compound; space group; case; theory; remark; result; measured
BaAg2S2; P-3m1; (11-20) surface, 8.8 Å film; PBE+D3; -; valence band maximum below the vacuum level 3.95 eV; -
CdTe; -; (110) facet, 9.4 Å thin film; LDA; -; EA 4.10 eV; CdTe (zinc blende, F-43m): electron affinity = 4.3 eV
CoTi; -; (110) surface slab, approximately 8 Å thick, with Mn on the outermost Ti sites; PBEsol; -; net spin moment 1.13 μB/atom; -
Sn2CGe; R3m; -; LDA; -; volume 21.3 Å^3/atom; -
SnGeSi; P3m1; neutral vacant silicon site (Va(Si)) (next to 3 Ge and 1 Sn), simulation box of 24 atoms; r2SCAN; -; DOS within ~0.4 eV of EF 0.132 states/eV per atom; -
GaAlN2; P3m1; (11-20) facet, 9.4 Å thin film; PBEsol; -; theoretical band gap Eg 2.33 eV; -
RuWO5; Amm2; (010) surface, 7.8 Å film; LDA; doubtful: it includes the strain energy of another functional's geometry; specific surface energy 1.02 J m⁻²; -
GeSi5N8; Pm; oxygen-on-nitrogen substitution (O(N)) (site 3 of 8), 1/16 substitution; PBE; -; "net spin magnetisation per cell 1 μ_B; maximum atom-resolved spin moment 0.120 μ_B"; -
Hf2ZrCN2; I4mm; -; PBEsol; without LO-TO splitting; highest phonon wavenumber at q = 0 (without LO–TO splitting) 577 cm⁻¹; -
CdZnSe2; P3m1; -; HSE06; -; theoretical band gap Eg 1.94 eV; CdZnSe2 (alloy, F-43m): band gap = 2.1 eV (experimental value quoted from Adachi's 2009 compilation)
In2AlGaN4; Pm; -; LDA; -; energy of mixing ΔE_mix (reference states: InGaN2 and InAlN2, both in space group Pm) -0.272 meV atom⁻¹; -
2H-MoTe2; -; neutral vacant tellurium site (Va(Te)), simulation box of 24 atoms; rev-vdW-DF2; -; "mean radial shift ⟨Δr⟩ of the defect's first neighbours (negative if inward) -0.082 Å; largest displacement of a host atom 0.101 Å"; -